Calculated properties

| Formula | Symmetry | Case | Method | Remark | Result | expt. |
|---|---|---|---|---|---|---|
| tetragonal RuCoSi<sub>2</sub> | P4/mmm | - | SCAN | - | DOS near E<sub>F</sub> (about ±0.2 eV) 0.403 states/eV per atom; Fermi-surface average of v<sub>F</sub> 4.193 10⁵ m/s | - |
| ZrIrSi3 | I4mm | - | GGA-PBEsol | - | DOS near E<sub>F</sub> (about ±0.2 eV) 0.404 states/eV per atom; G<sub>VRH</sub> 35.69 GPa; E<sub>Hill</sub> 99.71 GPa; C<sub>11</sub> 187.9 GPa; C<sub>12</sub> 155.7 GPa; C<sub>13</sub> 121.5 GPa | - |
| Nb2C | P-3m1 | at 3 GPa | GGA-PBEsol | - | DOS near E<sub>F</sub> (about ±0.2 eV) 0.485 states/eV per atom; Fermi-surface average of v<sub>F</sub> 3.091 10⁵ m/s; ρ × λ (directional average) 17.38 10⁻¹⁶ Ω m²; in-plane ρ<sub>0</sub> × λ (⊥ c) 17.61 10⁻¹⁶ Ω m²; (ρλ)_c 16.94 10⁻¹⁶ Ω m² | - |
| Heusler HfPd<sub>2</sub>Al | Fm-3m | pressure: 4 GPa | GGA-PBEsol | - | DOS near E<sub>F</sub> (about ±0.2 eV) 0.576 states/eV per atom; Fermi-surface average of v<sub>F</sub> 4.673 10⁵ m/s | - |
| trigonal NbTa<sub>2</sub> | P-3m1 | - | GGA-PBEsol | - | DOS near E<sub>F</sub> (about ±0.2 eV) 1.296 states/eV per atom; Fermi-surface average of v<sub>F</sub> 3.913 10⁵ m/s; G<sub>VRH</sub> 61.87 GPa; E<sub>Hill</sub> 168.2 GPa; C<sub>11</sub> 278.3 GPa; C<sub>12</sub> 158.2 GPa | - |
| W3Ta2 | R-3m | - | GGA-PBE | - | DOS near E<sub>F</sub> (about ±0.2 eV) 0.402 states/eV per atom | - |
| famatinite Cu3SbS4 | I-42m | +0.75% shear strain between [110] and [001] | r²SCAN | - | DOS near E<sub>F</sub> (about ±0.2 eV) 0.140 states/eV per atom; E<sub>strain</sub> 0.144 meV per atom; shear stress component 0.317 GPa | - |
| trigonal AuAg<sub>2</sub>Sn | P3m1 | - | GGA-PBE | - | DOS near E<sub>F</sub> (about ±0.2 eV) 0.288 states/eV per atom | - |
| rock-salt ZnS | Fm-3m | - | GGA-PBE | doubtful | DOS near E<sub>F</sub> (about ±0.2 eV) 0.112 states/eV per atom | - |
| CaZn2Sb2 | P-3m1 | +2% biaxial strain in the (0001) plane, other dimensions held | AM05 | doubtful | DOS near E<sub>F</sub> (about ±0.2 eV) 0.051 states/eV per atom | - |
| Ti<sub>2</sub>AlC MAX phase | - | (0001) plane strained biaxially by +2% | GGA-PBE | - | DOS near E<sub>F</sub> (about ±0.2 eV) 0.331 states/eV per atom | - |
| TaP | P-6m2 | - | r²SCAN | - | DOS near E<sub>F</sub> (about ±0.2 eV) 0.139 states/eV per atom; orientationally averaged unscreened plasma frequency 2.147 eV; bare in-plane plasma frequency ω<sub>p</sub>,ab 1.910 eV; unscreened plasma frequency along c 2.555 eV; ρ × λ (directional average) 50.93 10⁻¹⁶ Ω m²; in-plane ρ<sub>0</sub> × λ (⊥ c) 62.26 10⁻¹⁶ Ω m² | - |
| FeB-type LaSi | - | - | GGA-PBEsol | - | DOS near E<sub>F</sub> (about ±0.2 eV) 0.878 states/eV per atom; G<sub>VRH</sub> 42.30 GPa; E<sub>Hill</sub> 106.5 GPa; VRH Poisson's ratio 0.259; polycrystalline longitudinal sound velocity 4.821 km s⁻¹; S-wave velocity of the polycrystalline material 2.748 km s⁻¹ | - |
| B1 HfN | - | - | GGA-PBE | - | DOS near E<sub>F</sub> (about ±0.2 eV) 0.313 states/eV per atom; Fermi-surface average of v<sub>F</sub> 10.63 10⁵ m/s | - |
| beta-Sn | I4<sub>1</sub>/amd | - | r²SCAN | - | DOS near E<sub>F</sub> (about ±0.2 eV) 0.447 states/eV per atom; Fermi-surface average of v<sub>F</sub> 13.27 10⁵ m/s; orientationally averaged unscreened plasma frequency 9.061 eV; bare in-plane plasma frequency ω<sub>p</sub>,ab 9.288 eV; unscreened plasma frequency along c 8.588 eV; ρ × λ (directional average) 8.588 10⁻¹⁶ Ω m² | - |
| Nb2TiC3 | Immm | - | DFT-LDA | - | DOS near E<sub>F</sub> (about ±0.2 eV) 0.323 states/eV per atom | - |
| NbC2 | P6/mmm | on the lattice of NbB2 | GGA-PBE | - | DOS near E<sub>F</sub> (about ±0.2 eV) 0.520 states/eV per atom; Fermi-surface average of v<sub>F</sub> 7.468 10⁵ m/s | - |
| CuNi2Si | Fm-3m | on the lattice of LiNi2Si | LDA (VWN) | - | DOS near E<sub>F</sub> (about ±0.2 eV) 0.490 states/eV per atom; Fermi-surface average of v<sub>F</sub> 6.305 10⁵ m/s; max. atomic spin moment m<sub>s</sub> 0.000 μ_B | - |
| rock-salt NbC | - | ε<sub>biax</sub> = +1.6% in the (001) plane, all other strains zero | revPBE | - | DOS near E<sub>F</sub> (about ±0.2 eV) 0.391 states/eV per atom; Fermi-surface average of v<sub>F</sub> 7.723 10⁵ m/s; E<sub>strain</sub> 12.24 meV per atom; direction-averaged in-plane stress σ<sub>ip</sub> (positive for tension) 10.73 GPa | - |
| Ti<sub>2</sub>CGe MAX phase | - | - | DFT-LDA | - | DOS near E<sub>F</sub> (about ±0.2 eV) 0.387 states/eV per atom | - |
| fcc Na | - | - | GGA-PBEsol | - | DOS near E<sub>F</sub> (about ±0.2 eV) 0.461 states/eV per atom; Fermi-surface average of v<sub>F</sub> 10.61 10⁵ m/s; orientationally averaged unscreened plasma frequency 6.032 eV; ρ × λ (directional average) 13.96 10⁻¹⁶ Ω m²; energy relative to the body-centred cubic (bcc) structure -4.92 meV per atom | Na (Im-3m): plasma energy = 5.7 eV (Drude fit to optical data) |
| L12 Ni<sub>3</sub>Si | - | under uniaxial strain of -0.8% in the [111] direction | GGA-PBE | doubtful | DOS near E<sub>F</sub> (about ±0.2 eV) 0.475 states/eV per atom | - |
| cubic Ba | Fm-3m | - | r²SCAN | - | DOS near E<sub>F</sub> (about ±0.2 eV) 1.590 states/eV per atom; Fermi-surface average of v<sub>F</sub> 2.831 10⁵ m/s | - |
| Ti2AlN | P63/mmc | - | GGA-PBEsol | - | DOS near E<sub>F</sub> (about ±0.2 eV) 0.461 states/eV per atom | - |
| β1-Cu3Al | Fm-3m | - | r²SCAN | - | DOS near E<sub>F</sub> (about ±0.2 eV) 0.258 states/eV per atom; Fermi-surface average of v<sub>F</sub> 12.13 10⁵ m/s; orientationally averaged unscreened plasma frequency 9.279 eV; ρ × λ (directional average) 7.112 10⁻¹⁶ Ω m² | - |
| trigonal CuTiS<sub>2</sub> | P-3m1 | - | r²SCAN | - | DOS near E<sub>F</sub> (about ±0.2 eV) 0.621 states/eV per atom; Fermi-surface average of v<sub>F</sub> 3.379 10⁵ m/s; orientationally averaged unscreened plasma frequency 3.908 eV; bare in-plane plasma frequency ω<sub>p</sub>,ab 4.555 eV; unscreened plasma frequency along c 2.077 eV; ρ × λ (directional average) 12.41 10⁻¹⁶ Ω m² | - |
| hexagonal NbMoCo<sub>6</sub> | P-6m2 | - | r²SCAN | - | DOS near E<sub>F</sub> (about ±0.2 eV) 0.906 states/eV per atom; G<sub>VRH</sub> 140.7 GPa; E<sub>Hill</sub> 360.9 GPa; C<sub>11</sub> 471.7 GPa; C<sub>12</sub> 188.0 GPa; C<sub>13</sub> 162.0 GPa | - |
| Al2Sn | Fm-3m | - | GGA-PBE | doubtful | DOS near E<sub>F</sub> (about ±0.2 eV) 0.243 states/eV per atom | - |
| A15 V3Ge | Pm-3n | - | LAK | - | DOS near E<sub>F</sub> (about ±0.2 eV) 1.231 states/eV per atom | - |
| hexagonal LaGa<sub>2</sub> | P6/mmm | - | DFT-LDA | - | DOS near E<sub>F</sub> (about ±0.2 eV) 0.608 states/eV per atom; Fermi-surface average of v<sub>F</sub> 4.223 10⁵ m/s; G<sub>VRH</sub> 57.24 GPa; E<sub>Hill</sub> 137.9 GPa; C<sub>11</sub> 172.1 GPa; C<sub>12</sub> 46.98 GPa | - |
| trigonal Sc<sub>2</sub>C | P-3m1 | keeping the Ta<sub>2</sub>C lattice | GGA-PBEsol | - | DOS near E<sub>F</sub> (about ±0.2 eV) 1.019 states/eV per atom; Fermi-surface average of v<sub>F</sub> 1.942 10⁵ m/s | - |
| trigonal MgGeAs<sub>2</sub> | P3m1 | - | GGA-PBEsol | - | DOS near E<sub>F</sub> (about ±0.2 eV) 0.283 states/eV per atom; Fermi-surface average of v<sub>F</sub> 2.797 10⁵ m/s | - |